Calculated properties

Crystal; Space group; Theory; Peak proportion of atoms other than oxygen and hydrogen passing into solution or the gas phase in the 1.23 to 1.8 V window at pH 0 [%]; Volume of oxygen-bearing solid products relative to the original volume at the maximum Pourbaix decomposition energy (pH 0, 1.23 to 1.8 V); Highest energy above the Pourbaix hull at pH 0 for potentials from 1.23 to 1.8 V [eV/atom]
monoclinic MnGeO4; P21/c, no. 14; a Pourbaix diagram (r2SCAN+U, with tabulated energies of ions and oxides); 100; 0.0; 0.12
ilmenite-type MnSnO3; -; a Pourbaix diagram (r2SCAN+U, with tabulated energies of ions and oxides); 50; 0.6; 0.56